r²SCAN+rVV10 run on ZrLu2CaSeS5 in P1 finished: static relative permittivity ε_r screening a point charge = 15.0
r2SCAN meta-GGA run on L10 IrMn in P4/mmm finished: formation energy from the elements = -0.47 eV per atom
the study of doping limits (r²SCAN, against HSE06's band edges) run on CuBTe2 in I-42d finished: p-type doping limit relative to the valence band maximum = -0.97 eV, n-type doping limit below the conduction band minimum = 1.51 eV
r²SCAN+rVV10 run on Zn3Ba5O in P4/mmm finished: ρ = 5.30 g/cm3, formation energy with respect to competing phases = 63 meV/atom, cohesive energy of the solid = 2.81 eV per atom, N(E_F) = 0.59 per eV per atom
r2SCAN meta-GGA run on Al2MgSiP4 (110) surface in I-42m finished: specific surface energy = 0.98 J/m2
r²SCAN+rVV10, with faces that a learned potential relaxed and DFT didn't run on Cu2KAsSe4 in I-42m finished: energy of formation of a 5 nm nanocrystal based on surface slabs optimised with an ML potential instead of DFT = -0.318 eV per atom
r2SCAN meta-GGA run on Nb11TaSi11B in Imm2 finished: formation energy from the elements = -0.59 eV per atom
r2SCAN meta-GGA run on Zr3B2N2 in P63/mmc finished: formation energy from the elements = -1.56 eV per atom
r2SCAN meta-GGA run on ZnMoO4 (zinc molybdate) in P2/c finished: formation energy from the elements = -1.98 eV per atom; vs measured: ZnMoO4 (P-1): formation enthalpy -1139.7 kJ/mol, or -1.9687 eV/atom
r²SCAN+rVV10 run on Eu2La3Cs in P-3m1 finished: formation energy from the elements = 0.09 eV per atom
r2SCAN meta-GGA run on La2O2(CN2) in P-3m1 finished: ρ = 4.99 g/cm3, formation energy with respect to competing phases = -67 meV/atom, cohesive energy of the solid = 6.72 eV per atom
HSE06 hybrid DFT run on Cu2BiSbSe2S2 in Pmn21 finished: computed direct band gap = 1.43 eV
r²SCANh run on SnBa23N8F24 in Cm finished: net magnetic moment μ = 0.00 Bohr magnetons per atom
r2SCAN meta-GGA run on Pd5Hg2In4 in I4/mmm finished: mean atomic volume = 18.0 Å³/atom
r2SCAN meta-GGA run on In2Ca7O10 in P-1 finished: modulus of rigidity = 70 GPa, modulus of elasticity = 175 GPa
HSE06+D3 run on Bi2S3 in Pnma finished: mean atomic volume = 23.6 Å³/atom; vs measured: volume 25.36 Å³/atom (diffraction)